In the lab, MnFeAl2 (alloy, Pm-3m) shows a saturation moment per atom of 0.4725 μB (5 K, vibrating sample magnetometry). MnFeAl2 (P4/mmm) was studied in r²SCAN+SOC, where its magnetic moment per atom equals 0.67 μ_B/atom.

Within optB88-vdW, CN (Pnnm) (under uniaxial strain of +0.5% in the [010] direction) is found to have a calculated energy band gap of 3.89 eV.

Within TM, GaB2N2P (I-4m2) (under 6 GPa) is found to have a mean atomic volume of 9.3 Å3/atom.

HfTiO (P3m1) was studied in HSE06 (remark: without LO-TO splitting), where its highest phonon wavenumber at q = 0 (without LO–TO splitting) equals 457 cm-1.

Within r2SCAN, Rb2TaSI5 (I4mm) is found to have a formation energy per atom of -1.28 eV atom⁻¹.

Within LDA, Pb4ZnS2Te3 (R3m) is found to have a mean atomic volume of 34.5 Å3/atom.

Within HSE06, Sc2RuNi (P4/mmm) (under 10 GPa) (remark: without LO-TO splitting) is found to have a highest phonon wavenumber at q = 0 (without LO–TO splitting) of 352 cm-1.

Within Tersoff (force field), GeSi2 (Imma) (+1% uniaxial deformation along [010], cell otherwise fixed) is found to have a strain energy E_s of 1.098 meV atom⁻¹ and a tension-positive uniaxial stress of 1.688 GPa.

Experiment gives SrSiO3 (C2/c) at ambient pressure a static permittivity of 7 (approximate value). SrSiO3 (Pm-3m) (under 15 GPa) was studied in r2SCAN, where its static dielectric constant κ equals 14.7.

Within r2SCAN, TiGe3N4O2 (P1) (remark: doubtful) is found to have a hole effective mass m_h* harmonically averaged over directions of 4.582 m₀.

ordered MgSe0.5Te0.5 (P4/mmm) was studied in RPA@r²SCAN, where its formation energy per atom equals -1.23 eV atom⁻¹.

As3PS6 (Pm) was studied in rVV10, where its formation energy per atom equals -0.20 eV atom⁻¹.